DFT results

Calculations on Sb<sub>2</sub>O<sub>2</sub>S (space group P2<sub>1</sub>/m) with rVV10 yield a volume of 21.2 Å³ per atom.

Calculations on Ti<sub>4</sub>Ag (space group I4/mmm) with rMS-RPBEl yield a density of states within about 0.2 eV of the Fermi level of 1.236 states/eV per atom.

Calculations on AgCuSn2 (space group P4/mmm) with DFT (LDA) yield a volume of 19.0 Å³ per atom.

With PET-MAD-S 1.6+D3(BJ) (machine-learned potential), we obtain for YAsS<sub>2</sub> (space group Cm) (remark: without LO-TO splitting) a highest zone-center phonon frequency of 369 cm⁻¹.

With hybrid DFT (HSE06), we obtain for LuZr<sub>3</sub>N<sub>4</sub> (space group Cmmm) a theoretical band gap of 0.00 eV.

Calculations on LaZnAl (space group Imm2) with rVV10 (remark: doubtful: it includes the strain energy of another functional's geometry) yield a formation energy of -0.43 eV per atom.

Calculations on VCrIr<sub>3</sub>Fe<sub>3</sub> (space group P-6m2) with LAK (remark: doubtful) yield a theoretical band gap of 0.00 eV.

Experimentally, Cd0.75Zn0.25O (alloy, Fm-3m) has an optical gap of 2.8 eV. Calculations on ordered Cd<sub>0.75</sub>Zn<sub>0.25</sub>O (space group P-43m) with hybrid DFT (HSE06) yield a theoretical band gap of 1.22 eV.

With hybrid DFT (HSE06), we obtain for MgNb<sub>2</sub>Rh<sub>3</sub> (space group P4/mmm) a lowest optical phonon at the zone centre (negative if imaginary) of 84.28 cm⁻¹.

With DFT (LDA), we obtain for Ga<sub>7</sub>PAs<sub>6</sub> (space group I-4m2) (with the lattice vectors of Ga<sub>7</sub>PSb<sub>6</sub>) a theoretical band gap of 0.00 eV.

With SG4, we obtain for Ge<sub>3</sub>As<sub>4</sub> (space group I-43d) (with the lattice vectors of Zr<sub>3</sub>As<sub>4</sub>) a density of states within about 0.4 eV of the Fermi level of 0.491 states/eV per atom.

Calculations on Hg2Cd4S3Se3 (space group P3m1) with SOGGA (remark: without LO-TO splitting) yield a highest zone-center phonon frequency of 287 cm⁻¹.

With EAM (force field), we obtain for PtAu<sub>2</sub>Al (space group I-4m2) (remark: without LO-TO splitting) a highest zone-center phonon frequency of 241 cm⁻¹.

Calculations on NiGa<sub>2</sub>Se<sub>4</sub> (space group I-4) with vdW-DF2 yield a net magnetic moment of 0.28 μB per atom.

With rVV10, we obtain for ordered WTe<sub>1.25</sub>Se<sub>0.75</sub> (space group Cm) a formation energy of -0.14 eV per atom.

With DFT (r2SCAN), we obtain for Zr<sub>2</sub>S (space group P-3m1) a volume of 20.3 Å³ per atom.

With DFT (r2SCAN), we obtain for ordered AlAs<sub>0.4</sub>Sb<sub>0.6</sub> (space group Imm2) a density of 4.048 g/cm³, a mean distance to the nearest neighbour of 2.532 Å, a lattice constant a of 4.226 Å, a lattice constant b of 21.12 Å, a lattice constant c of 5.976 Å and a mean distance from the Al site to its 4 nearest neighbours of 2.590 Å.

Calculations on CaZnCN (space group P4/nmm) with vdW-DF3-opt2 yield a volume of 12.3 Å³ per atom.

Calculations on MnFeNiGa (space group F-43m) with hybrid DFT (HSE06) (remark: doubtful: the run may have ended in a false, metastable or unconverged electronic or spin state; without LO-TO splitting) yield a highest zone-center phonon frequency of 289 cm⁻¹.

Calculations on NaGaIn2Br6 (space group R-3) (on the lattice of NaGaIn2Cl6) with hybrid DFT (HSE06) yield a theoretical band gap of 2.32 eV.

With DSH+SOC, we obtain for Ba<sub>4</sub>Y<sub>3</sub>LuO<sub>10</sub> (space group Cm) a theoretical band gap of 5.57 eV.

Calculations on Ti<sub>3</sub>NbCN<sub>3</sub> (space group P4/mmm) with DFT (r2SCAN) yield a density of 6.044 g/cm³, a mean distance to the nearest neighbour of 2.151 Å, a lattice constant a of 4.302 Å, a lattice constant c of 4.312 Å and a mean distance from the Nb site to its 6 nearest neighbours of 2.153 Å.

With DFT (r2SCAN), we obtain for Sc4S (space group R-3m) (at 0.5 GPa) a lowest optical phonon at the zone centre (negative if imaginary) of 83.21 cm⁻¹.

Calculations on Ti<sub>3</sub>Ru<sub>4</sub>Cu (space group R-3m) with DFT (r2SCAN) yield a formation energy of -0.54 eV per atom.

Measurements on Sr3Ti2O7 (I4/mmm) find a band gap of 3.44 eV (powder, 295 K, diffuse reflectance). Calculations on Ruddlesden–Popper Sr<sub>3</sub>Ti<sub>2</sub>O<sub>7</sub> with optB86b-vdW+U yield a theoretical band gap of 2.36 eV.

With hybrid DFT (HSE06), we obtain for CaMg<sub>2</sub>NSb (space group P4/mmm) a theoretical smallest direct gap of 0.675 eV and a median energy of the optical transitions of 4.173 eV.

Calculations on LiCa2AsO (space group P4/mmm) with DFT-PBEsol yield a formation energy of -1.83 eV per atom.

Calculations on Sn<sub>2</sub>HfGeN<sub>4</sub> (space group Cm) ([010] axis strained uniaxially by +2%) with PET-MAD-S 1.6+D3(BJ) (machine-learned potential) yield a volume of 15.3 Å³ per atom.

Calculations on SrSc<sub>2</sub>O<sub>4</sub> (space group Fd-3m) with r²SCAN+D3(BJ) yield a mean electronic relative permittivity of 3.832, a long-wavelength refractive index (mean over directions) of 1.958 and a birefringence (extraordinary less ordinary index) of 0.000.

With hybrid DFT (HSE06), we obtain for V<sub>2</sub>SbS (space group R3m) a formation energy of -0.29 eV per atom.

With SCAN, we obtain for Au<sub>2</sub>In<sub>2</sub>SnSb (space group R3m) (remark: doubtful: it includes the strain energy of another functional's geometry) a formation energy of -0.23 eV per atom.

With DFT (r2SCAN), we obtain for YRuP (space group P-62m) a volume of 17.0 Å³ per atom.